First-principles data

rVV10 gives tolbachite (copper(II) chloride) a volume of 21.8 Å³ per atom. Experiment gives it a volume of 21.92 Å³/atom (diffraction).
PBEsol predicts that magnetite (iron(II,III) oxide) has a volume of 10.1 Å³ per atom. In the lab, it shows a volume of 10.51 Å³/atom (14 K, diffraction).